Simulation summary

Crystal, Symmetry, Theory, Result, measured
trigonal V₅S₆, No. 163, DFT (r2SCAN), "Drude plasma energy ħΩ_p 0.92 eV; RMS Fermi velocity 1.69 ×10⁵ m/s; ρ0 × λ 105 ×10⁻¹⁶ Ω m²; ħω_p,min 0.88 eV; ħω_p (max) 1.01 eV; ρλ product along the best axis 96.4 ×10⁻¹⁶ Ω m²", -
hexagonal SmCo₃B₂, No. 191, DFT (r2SCAN), absorptive part of the interband relative permittivity at 0.5 eV 46; absorptive part of the interband relative permittivity at 0.75 eV 36; absorptive part of the interband relative permittivity at 1 eV 34; absorptive part of the interband relative permittivity at 1.25 eV 33; absorptive part of the interband relative permittivity at 1.5 eV 28; absorptive part of the interband relative permittivity at 2 eV 22, -
KNpTaO6, Imma, DFT (r2SCAN), electron mass parallel to the b-axis 2.0 m_e; effective mass of electrons along the crystallographic c axis 5.0 m_e; conduction-band effective mass along a 9.1 m_e, -
rhombohedral AgTaO₃, No. 167, DFT (r2SCAN), bulk/shear modulus ratio 2.39; longitudinal wave velocity 5.73 km s⁻¹; shear wave velocity 2.97 km s⁻¹; Debye velocity 3.32 km s⁻¹; Debye temperature TD 431 K; minimum lattice thermal conductivity 1.2 W m-1 K-1, -
orthorhombic BaNiGa₃, No. 63, DFT (r2SCAN), "resistivity × MFP, worst axis 21.7 ×10⁻¹⁶ Ω m²", -
triclinic C₃₂H₃₀Cl₄N₄O₄, No. 2, r2SCAN + spin-orbit coupling, spin splitting ΔEVB 0.00 meV; spin-splitting coefficient αVB 0.00 eV Å; spin-orbit-induced spin splitting in the conduction band 0.00 meV; conduction-band spin-splitting constant α 0.00 eV Å, -
trigonal ZnPtIrO₆, No. 163, DFT (r2SCAN), elastic constant C11 287 GPa; elastic constant C12 134 GPa; elastic constant C13 104 GPa; elastic constant C33 157 GPa; elastic constant C44 51.3 GPa; elastic constant C15 -24.2 GPa, -
orthorhombic Na₈Sb₂Se, No. 71, r2SCAN+rVV10, avg. Bader charge (Na) 0.79 e; avg. Bader charge (Sb) -2.29 e; avg. Bader charge (Se) -1.73 e, -
tetragonal YRhPdSi₂, No. 119, DFT (r2SCAN), optical reflectivity R at 450 nm 43 %; optical reflectivity R at 550 nm 53 %; optical reflectivity R at 633 nm 60 %; optical reflectivity R at 650 nm 61 %, -
InTiTe2, P-3m1, r2SCAN+rVV10, L* value 68; CIELAB a* 3; b* -5; C* 6, -
CsCl-type VTc, -, DFT (r2SCAN), volume per atom 13.6 A^3/atom, volume 13.84 Å³/atom (diffraction)
Ni6AuZnN2, Fm-3m, DFT (r2SCAN), absorption cross section per unit volume of a small sphere in water from 400 to 700 nm 16 μm²/μm³; absorption cross section per unit volume of a small sphere in water from 700 to 1350 nm 10 μm²/μm³, -
monoclinic RbAu₂Pb₂, No. 12, DFT (r2SCAN), avg. Bader charge (Rb) 0.77 e; avg. Bader charge (Au) -0.65 e; avg. Bader charge (Pb) 0.26 e, -
Ba2PdZnAl6, R-3m, DFT (r2SCAN), absorptive part of the interband relative permittivity at 3 eV 17; absorptive part of the interband relative permittivity at 5 eV 3.8, -
triclinic Ca₃Mg₅Si₈O₂₄, No. 1, DFT (r2SCAN), minimum Si–O interatomic distance 1.58 angstrom; minimum Mg–O interatomic distance 2.01 angstrom; minimum Ca–O interatomic distance 2.28 angstrom, -
hexagonal MgAuZn, No. 194, DFT (r2SCAN), absorptive part of the interband relative permittivity at 3 eV 9.6; absorptive part of the interband relative permittivity at 5 eV 3.3, -